Crystal	Space group	Case	Functional	Remark	Result	experiment
Fe3Co3Ni4	P4mm	-	MEAM (force field)	-	second-order elastic constant C44 89.16 GPa	-
beta-quartz silicon(IV) oxide	-	uniaxial [0001] strain of +1%	DFT (r2SCAN)	-	calculated minimum direct band gap 6.432 eV	unstrained SiO2 (P42/mnm): optical gap 8.75 eV (single crystal, 290 K, optical absorption threshold)
beta-InSe	P63/mmc	-	PBE+D3(BJ)	-	B_0 26 GPa	InSe (R3m): bulk modulus 34.6 GPa (the Reuss average, a lower bound, from the elastic constants)
hexagonal trisodium antimonide	-	(11-20) in-plane biaxial strain of -2.4%	DFT-PBEsol	-	volume per atom 27.7 Å³/atom	unstrained Na3Sb (P63/mmc): volume 29.48 Å³/atom (diffraction)
RuCuAg	I4mm	(110) in-plane biaxial strain of +1%	PET-OMat-S (machine-learned potential)	-	volume per atom 14.5 Å³/atom	-
TaRuN2	P-6	-	DFT-PBEsol	-	electronic density of states near the Fermi level (within about 0.4 eV) 0.690 states/eV per atom	-
SnMgO2	Aem2	-	DFT (LDA)	doubtful: it includes the strain energy of another functional's geometry	ΔE_f -1.90 eV/atom	-
FeAs4	C2/c	-	DFT-PBEsol	-	minimum first-shell distance around As 2.301 Å; distance from As to its farthest first-shell neighbor 2.550 Å	-
NiZr	Pm-3m	-	PET-OMat-S (machine-learned potential)	-	B_0 133 GPa	-
hafnium(IV) oxide (HfO2)	P4_2/nmc	(001) in-plane biaxial strain of +1%	DFT-PBE	-	calculated energy gap 4.59 eV	unstrained HfO2 (phase not stated): band gap 5.8 eV (approximate value)
LaY4N5	R-3m	(0001) in-plane biaxial strain of +1%	vdW-DF-cx	-	calculated energy gap 0.17 eV	-
ordered Ta0.8Nb0.2C	R-3m	(0001) in-plane biaxial strain of +2%	SevenNet-0 (machine-learned potential)	-	volume per atom 11.5 Å³/atom	-